| formula | symmetry | system | functional | remark | result | observed |
|---|---|---|---|---|---|---|
| tetragonal Sr2Hg3ZnGa4 | P-4m2 | - | DFT-PBEsol | - | density 8.354 g/cm³; mean distance to the nearest neighbour 2.800 Å; lattice constant a 4.437 Å; lattice constant c 11.32 Å; mean distance from the Hg site to its first shell of neighbours 2.692 Å | - |
| hexagonal Zr6IrBiSb | P-62c | - | DFT-r2SCAN | - | density 8.873 g/cm³; mean distance to the nearest neighbour 2.881 Å; lattice constant a 7.928 Å; lattice constant c 7.360 Å | - |
| tetragonal Nb6IrCo | I4/mmm | - | DFT-PBEsol | - | density 10.36 g/cm³; mean distance to the nearest neighbour 2.746 Å; lattice constant a 4.555 Å; lattice constant c 12.49 Å; mean distance from the Nb site to its first shell of neighbours 2.910 Å | - |
| cubic PuCo2 | Fd-3m | - | DFT-PBEsol | doubtful | density 14.65 g/cm³; mean distance to the nearest neighbour 2.579 Å; lattice constant a 6.897 Å; mean distance from the Co site to its 6 nearest neighbours 2.438 Å | density = 13.35 g/cm³ (Cu2Mg type, X-ray), a = 7.081 Å (X-ray diffraction) |
| MgSnSSe | P63mc | - | r²SCAN+rVV10 | - | density 3.983 g/cm³; mean distance to the nearest neighbour 2.555 Å; lattice constant a 4.058 Å; lattice constant c 14.85 Å; mean distance from the Mg site to its 3 nearest neighbours 2.517 Å | - |
| Pt7Cu | Fm-3m | +3% biaxial strain in the (001) plane | DFT-r2SCAN | - | density 19.52 g/cm³; mean distance to the nearest neighbour 2.752 Å; shortest distance from Cu to its first shell of neighbours 2.752 Å; longest distance from Cu to its first shell of neighbours 2.845 Å; strain normal to the (001) plane -3.871 % | unstrained Pt7Cu (kitagohaite, Ca7Ge type, Fm-3m): density = 19.958 g/cm³ (calculated from X-ray cell) |
| orthorhombic Mn2Fe3In3 | Pmmm | - | DFT-r2SCAN | - | density 8.040 g/cm³; mean distance to the nearest neighbour 2.713 Å; lattice constant a 3.782 Å; lattice constant b 4.105 Å; lattice constant c 8.273 Å; mean distance from the In site to its 12 nearest neighbours 2.863 Å | - |
| monoclinic TlTaO4 | P2/c | - | DFT-r2SCAN | - | density 9.641 g/cm³; mean distance to the nearest neighbour 1.980 Å; lattice constant a 4.985 Å; lattice constant b 5.925 Å; lattice constant c 5.244 Å; β of the conventional cell 92.23 ° | - |
| trigonal NbMo3Se7Te | P3m1 | - | rev-vdW-DF2 | - | density 6.865 g/cm³; mean distance to the nearest neighbour 2.574 Å; lattice constant a 3.370 Å; lattice constant c 26.09 Å; mean distance from the Nb site to its 6 nearest neighbours 2.591 Å | - |
| orthorhombic In2AlSb3 | Cmcm | - | DFT-PBEsol | - | density 6.759 g/cm³; mean distance to the nearest neighbour 2.909 Å; lattice constant a 5.868 Å; lattice constant b 18.94 Å; lattice constant c 5.498 Å | - |
| triclinic InAl2Ga2Sb5 | P1 | - | DFT-HSE06 | - | density 5.039 g/cm³; mean distance to the nearest neighbour 2.677 Å; lattice constant a 7.631 Å; lattice constant b 7.630 Å; lattice constant c 11.66 Å | - |
| Mg2Sn2STe3 | P4mm | - | DFT-r2SCAN | - | density 5.207 g/cm³; mean distance to the nearest neighbour 2.856 Å; lattice constant a 4.284 Å; lattice constant c 12.18 Å; mean distance from the Mg site to its 6 nearest neighbours 2.995 Å | - |